Simulation summary

Crystal & Symmetry & Case & Theory & Result & expt. \\
\hline
gallium oxide & P-3m1 & - & LDA (VWN) & calculated energy gap 2.34 eV & Ga2O3 (phase not stated): band gap 4.8 eV (native surface oxide on Ga) \\
MoSSe & P-6m2 & uniaxial strain ε = -2.4% along [1-100] & CHGNet 0.3.0+D3(BJ) (machine-learned potential) & atomic volume 18.4 Å³/atom & - \\
K2CoAlF7 & Imma & - & PBE+U & highest spin moment of any atom 2.810 Bohr magnetons & - \\
kalsilite (KAlSiO4) & P63 & -1% biaxial strain in the (0001) plane & HSE06@PBE & calculated energy gap 6.41 eV & - \\
ScBAs2 & Cm & -3% biaxial strain in the (001) plane & PBE & longest center-to-vertex distance in the Sc coordination polyhedron 3.343 Å & - \\
K3As & Fm-3m & +2% biaxial strain in the (110) plane & PET-OMat-S (machine-learned potential) & atomic volume 35.4 Å³/atom & unstrained K3As (P63/mmc): volume 36.99 Å³/atom (diffraction) \\
orthorhombic SrSnO3 & Pnma & +2% uniaxial strain along [010], other dimensions held & PBE & hole effective mass (harmonic mean over directions) 2.108 mₑ; E_strain 3.573 meV/atom; σ (uniaxial, tension positive) 4.334 GPa & - \\
ordered In0.75Ga0.25P & Pmmm & - & RPBE & near-Fermi-level density of states (DOS, window half-width ≈ 0.2 eV) 0.361 states/eV per atom & - \\
InSb3Se2Te4 & - & sheet & PBE & average nearest-neighbor distance ⟨dNN⟩ 2.917 Å; thickness excluding van der Waals radii 7.014 Å; lattice parameter along the a axis 4.220 Å; b-axis lattice constant 7.350 Å; average nearest-neighbor distance at the 6-coordinate In site 2.945 Å & - \\
La2RuCoO6 & Fm-3m & - & r²SCAN & calculated energy gap 0.00 eV & - \\
NbWZrS6 & - & isolated sheet & PBE & near-Fermi-level density of states (DOS, window half-width ≈ 0.2 eV) 0.474 states/eV per atom & - \\
CdPbS2 & P-4m2 & - & MACE-MPA-0 (machine-learned potential) & lowest zone-center optical phonon frequency (negative if imaginary) 35.52 cm-1 & - \\